Simulation summary

## BaAu2Se2 [C2/m, No. 12]
r²SCAN+rVV10 results
density: 8.39 g/cm³
energy above competing phases: 46 meV/atom
cohesive energy: 4.00 eV/atom

## Rb2AgIrBr6 [Fm-3m]
HSEsol results
calculated band gap: 1.51 eV

## KCu2NbSe4 [Ama2]
r²SCAN+rVV10 results
volume: 25.3 Å³ per atom
experiment: volume 25.42 Å³/atom (diffraction)

## Be2VO4H [P-3m1, No. 164]
r²SCAN+rVV10 results
largest atomic moment: 1.33 μB
magnetisation: 0.00 T

## BaPbLaFeO6 [P1, No. 1]
HSE06 results
net magnetic moment: 0.00 μB per atom

## BaS2O7 [P2/c]
DD-r²SCANH with spin-orbit coupling results
calculated band gap: 10.10 eV

## ScRe2O6 [P42/mnm, No. 136]
r²SCAN results
formation energy: -2.20 eV per atom

## LiMnNiSn [F-43m]
r²SCAN results
formation energy: -0.32 eV per atom